First-principles data

We ran PET-MAD-S 1.6 (machine-learned potential) on tetragonal WMoC (I-4m2) and found that its elastic constant C44 is 108.6 GPa, its Poisson's ratio (Hill average) is 0.295, its longitudinal speed of sound in a polycrystal is 6.112 km/s, its transverse speed of sound in a polycrystal is 3.295 km/s and its elastic Debye temperature is 472.8 K.
We ran DFT-PBEsol on rock-salt CaSe (Fm-3m) (at 1 GPa) and found that its elastic constant C44 is 27.44 GPa, its Poisson's ratio (Hill average) is 0.235, its longitudinal speed of sound in a polycrystal is 5.125 km/s, its transverse speed of sound in a polycrystal is 3.017 km/s and its elastic Debye temperature is 341.4 K.
When tetragonal In2AlP3 (I-4m2) is calculated with PET-OMAD-S (machine-learned potential), the elastic constant C44 is 44.28 GPa, the Poisson's ratio (Hill average) is 0.295, the Vickers hardness (empirical estimate) is 5.094 GPa, the longitudinal speed of sound in a polycrystal is 5.319 km/s, the transverse speed of sound in a polycrystal is 2.870 km/s and the elastic Debye temperature is 332.4 K.
We ran DFT-PBEsol on L21 YPd2In and found that its elastic constant C44 is 44.18 GPa, its Poisson's ratio (Hill average) is 0.368, its longitudinal speed of sound in a polycrystal is 4.228 km/s, its transverse speed of sound in a polycrystal is 1.932 km/s and its elastic Debye temperature is 244.1 K.
When tetragonal ordered CdSe0.5Te0.5 (P-4m2) is calculated with PET-OMAD-S (machine-learned potential), the elastic constant C44 is 18.96 GPa, the Poisson's ratio (Hill average) is 0.362, the longitudinal speed of sound in a polycrystal is 3.312 km/s, the transverse speed of sound in a polycrystal is 1.539 km/s and the elastic Debye temperature is 164.0 K.
When tetragonal TiNbRu2 (P4/mmm) is calculated with MACE-MPA-0 (machine-learned potential), the elastic constant C44 is 57.51 GPa, the Poisson's ratio (Hill average) is 0.352, the longitudinal speed of sound in a polycrystal is 5.840 km/s, the transverse speed of sound in a polycrystal is 2.789 km/s and the elastic Debye temperature is 376.4 K.
When rhombohedral AlBP2 (R3m) is calculated with PET-OMAD-S (machine-learned potential), the elastic constant C44 is 59.64 GPa, the Poisson's ratio (Hill average) is 0.247, the Vickers hardness (empirical estimate) is 9.564 GPa, the longitudinal speed of sound in a polycrystal is 8.480 km/s, the transverse speed of sound in a polycrystal is 4.913 km/s and the elastic Debye temperature is 647.2 K.
When trigonal SrGaGeH (P3m1) is calculated with PET-OMAD-S (machine-learned potential), the elastic constant C44 is 36.03 GPa, the Poisson's ratio (Hill average) is 0.225, the longitudinal speed of sound in a polycrystal is 4.239 km/s, the transverse speed of sound in a polycrystal is 2.525 km/s and the elastic Debye temperature is 314.4 K.
We ran PET-OMAD-S (machine-learned potential) on wurtzite BeTe (P63mc) and found that its elastic constant C44 is 34.01 GPa, its Poisson's ratio (Hill average) is 0.222, its longitudinal speed of sound in a polycrystal is 4.696 km/s, its transverse speed of sound in a polycrystal is 2.808 km/s and its elastic Debye temperature is 329.6 K.
We ran PET-OMAD-S (machine-learned potential) on tetragonal Sc2InN3 (I4/mmm) and found that its elastic constant C44 is 121.9 GPa, its Poisson's ratio (Hill average) is 0.236, its longitudinal speed of sound in a polycrystal is 7.766 km/s, its transverse speed of sound in a polycrystal is 4.566 km/s and its elastic Debye temperature is 664.9 K.
We ran DFT-PBEsol on B2 RuAl (Pm-3m) (at 6 GPa) and found that its elastic constant C44 is 150.0 GPa, its Poisson's ratio (Hill average) is 0.281, its longitudinal speed of sound in a polycrystal is 7.080 km/s, its transverse speed of sound in a polycrystal is 3.909 km/s and its elastic Debye temperature is 553.9 K. In experiments on RuAl (Pm-3m) at ambient pressure, the Poisson's ratio is 0.28 (polycrystal, experimental column of Table 8).
When trigonal TaMoC2 (P-3m1) is calculated with SevenNet-0 (machine-learned potential), the elastic constant C44 is 116.1 GPa, the Poisson's ratio (Hill average) is 0.334, the longitudinal speed of sound in a polycrystal is 6.388 km/s, the transverse speed of sound in a polycrystal is 3.192 km/s and the elastic Debye temperature is 476.1 K.
When matlockite (PbFCl) (P4/nmm) is calculated with PET-OMAD-S (machine-learned potential), the elastic constant C44 is 18.93 GPa, the Poisson's ratio (Hill average) is 0.338, the longitudinal speed of sound in a polycrystal is 3.316 km/s, the transverse speed of sound in a polycrystal is 1.639 km/s and the elastic Debye temperature is 202.3 K.
When O3-type sodium cobalt oxide is calculated with PET-OMAD-S (machine-learned potential), the elastic constant C44 is 74.06 GPa, the Poisson's ratio (Hill average) is 0.265, the longitudinal speed of sound in a polycrystal is 7.220 km/s, the transverse speed of sound in a polycrystal is 4.085 km/s and the elastic Debye temperature is 643.2 K.
We ran MACE-MPA-0 (machine-learned potential) on tetragonal NiRhAl2 (P4/mmm) and found that its elastic constant C44 is 112.4 GPa, its Poisson's ratio (Hill average) is 0.318, its longitudinal speed of sound in a polycrystal is 6.452 km/s, its transverse speed of sound in a polycrystal is 3.336 km/s and its elastic Debye temperature is 474.2 K.
We ran DFT-PBEsol on B1 zirconium nitride (at 5 gigapascals) and found that its elastic constant C44 is 122.0 GPa, its Poisson's ratio (Hill average) is 0.262, its longitudinal speed of sound in a polycrystal is 8.240 km/s, its transverse speed of sound in a polycrystal is 4.679 km/s and its elastic Debye temperature is 684.2 K. Measurements on ZrN (B1, Fm-3m) at ambient pressure find a Debye temperature of 515 K (calorimetric, computed per mole of metal atoms only, low-temperature specific heat). Measurements on ZrN (Fm-3m) at ambient pressure find a Poisson's ratio of 0.26. Measurements on ZrN (rock salt, Fm-3m) at ambient pressure find a C44 of 138 GPa.
When rhombohedral HfNbB2 (R-3m) is calculated with SevenNet-0 (machine-learned potential), the elastic constant C44 is 138.5 GPa, the Poisson's ratio (Hill average) is 0.337, the longitudinal speed of sound in a polycrystal is 6.193 km/s, the transverse speed of sound in a polycrystal is 3.072 km/s and the elastic Debye temperature is 432.4 K.
When zinc-blende ZnS (F-43m) (at 5 GPa) is calculated with DFT-PBEsol, the elastic constant C44 is 48.24 GPa, the Poisson's ratio (Hill average) is 0.351, the longitudinal speed of sound in a polycrystal is 5.724 km/s, the transverse speed of sound in a polycrystal is 2.741 km/s and the elastic Debye temperature is 349.3 K. As measured, ZnS (F-43m) at ambient pressure has a Poisson's ratio of 0.28 (Cleartran), a longitudinal speed of sound of 5.4 km/s (from the elastic moduli and density) and a transverse speed of sound of 2.78 km/s (from the shear modulus and density). As measured, ZnS (cubic ZnS structure, F-43m) at ambient pressure has a C44 of 46.2 GPa. As measured, ZnS (zincblende, F-43m) at ambient pressure has a Debye temperature of 339 K (calorimetric, low-temperature limit).
When face-centered cubic gold (at 12 gigapascals) is calculated with DFT-PBEsol, the elastic constant C44 is 54.83 GPa, the Poisson's ratio (Hill average) is 0.431, the longitudinal speed of sound in a polycrystal is 3.759 km/s, the transverse speed of sound in a polycrystal is 1.312 km/s and the elastic Debye temperature is 176.0 K. Experimentally, Au (Fm-3m) at ambient pressure has a Poisson's ratio of 0.42, a longitudinal speed of sound of 3.24 km/s (293 K, hard-drawn), a transverse speed of sound of 1.2 km/s (approximate) and a Debye temperature of 162 K (calorimetric, limit T to 0 K). Experimentally, Au (fcc, Fm-3m) at ambient pressure has a C44 of 41.95 GPa (single crystal, 300 K).
When tetragonal BGaAs2 (P-4m2) is calculated with PET-OMAD-S (machine-learned potential), the elastic constant C44 is 69.63 GPa, the Poisson's ratio (Hill average) is 0.244, the Vickers hardness (empirical estimate) is 8.629 GPa, the longitudinal speed of sound in a polycrystal is 5.602 km/s, the transverse speed of sound in a polycrystal is 3.262 km/s and the elastic Debye temperature is 412.6 K.
We ran DFT-PBEsol on rock-salt HfN (Fm-3m) and found that its elastic constant C44 is 126.3 GPa, its Poisson's ratio (Hill average) is 0.254, its longitudinal speed of sound in a polycrystal is 6.090 km/s, its transverse speed of sound in a polycrystal is 3.496 km/s and its elastic Debye temperature is 514.9 K. As measured, it has a C44 of 150 GPa (295 K, neutron scattering), a Poisson's ratio of 0.25 (cubic) and a Debye temperature of 291 K (NaCl type, 298 K, diffraction, X-ray Debye-Waller factors).
When tetragonal ordered GaP0.5Sb0.5 (I-42d) is calculated with PET-OMAD-S (machine-learned potential), the elastic constant C44 is 50.15 GPa, the Poisson's ratio (Hill average) is 0.255, the Vickers hardness (empirical estimate) is 5.607 GPa, the longitudinal speed of sound in a polycrystal is 4.703 km/s, the transverse speed of sound in a polycrystal is 2.699 km/s and the elastic Debye temperature is 310.3 K.
When tetragonal TaRuRhCu (P4mm) is calculated with PET-OMat-S (machine-learned potential), the elastic constant C44 is 86.80 GPa, the Poisson's ratio (Hill average) is 0.337, the longitudinal speed of sound in a polycrystal is 5.002 km/s, the transverse speed of sound in a polycrystal is 2.482 km/s and the elastic Debye temperature is 340.1 K.
We ran PET-OMat-S (machine-learned potential) on TaSiC2 (P-6m2) and found that its elastic constant C44 is 62.11 GPa and its Poisson's ratio (Hill average) is 0.396.
When tetragonal TiSnS4 (I-4) is calculated with PET-OMAD-S (machine-learned potential), the elastic constant C44 is 13.13 GPa, the Poisson's ratio (Hill average) is 0.228, the longitudinal speed of sound in a polycrystal is 2.785 km/s, the transverse speed of sound in a polycrystal is 1.653 km/s and the elastic Debye temperature is 184.8 K.
We ran PET-OMAD-S (machine-learned potential) on orthorhombic hafnium trialuminide (Fmmm) and found that its elastic constant C44 is 86.62 GPa, its Poisson's ratio (Hill average) is 0.191, its longitudinal speed of sound in a polycrystal is 5.772 km/s, its transverse speed of sound in a polycrystal is 3.566 km/s and its elastic Debye temperature is 455.9 K.
We ran PET-OMAD-S (machine-learned potential) on In3GaN4 (P-4m2) and found that its elastic constant C44 is 80.42 GPa, its Poisson's ratio (Hill average) is 0.320, its Vickers hardness (empirical estimate) is 8.679 GPa, its longitudinal speed of sound in a polycrystal is 5.657 km/s, its transverse speed of sound in a polycrystal is 2.913 km/s and its elastic Debye temperature is 399.1 K.
When tetragonal InBSb2 (P-4m2) is calculated with DFT-PBEsol, the elastic constant C44 is 35.91 GPa, the Poisson's ratio (Hill average) is 0.313, the Vickers hardness (empirical estimate) is 4.021 GPa, the longitudinal speed of sound in a polycrystal is 4.030 km/s, the transverse speed of sound in a polycrystal is 2.101 km/s and the elastic Debye temperature is 238.1 K.
When trigonal ordered Hg0.5Zn0.5S (P3m1) is calculated with PET-MAD-S 1.6 (machine-learned potential), the elastic constant C44 is 17.30 GPa, the Poisson's ratio (Hill average) is 0.354, the longitudinal speed of sound in a polycrystal is 3.853 km/s, the transverse speed of sound in a polycrystal is 1.832 km/s and the elastic Debye temperature is 216.9 K.
We ran DFT-r2SCAN on cubic lutetium dihydride (Fm-3m) (fixed LaH2 cell) and found that its elastic constant C44 is 20.49 GPa, its Drude plasma energy (mean over directions) is 4.285 eV, its resistivity times mean free path, ρλ (mean over directions) is 17.90 10⁻¹⁶ Ω m², its Poisson's ratio (Hill average) is -0.070, its longitudinal speed of sound in a polycrystal is 2.646 km/s and its transverse speed of sound in a polycrystal is 1.932 km/s.
We ran PET-MAD-S 1.6 (machine-learned potential) on trigonal Pd2AuAgSn (P3m1) and found that its elastic constant C44 is 16.19 GPa, its Poisson's ratio (Hill average) is 0.419, its longitudinal speed of sound in a polycrystal is 3.455 km/s, its transverse speed of sound in a polycrystal is 1.289 km/s and its elastic Debye temperature is 163.2 K.
We ran PET-MAD-S 1.6 (machine-learned potential) on trigonal AuCuSn2 (P-3m1) and found that its elastic constant C44 is 31.04 GPa, its Poisson's ratio (Hill average) is 0.349, its longitudinal speed of sound in a polycrystal is 3.460 km/s, its transverse speed of sound in a polycrystal is 1.665 km/s and its elastic Debye temperature is 202.9 K.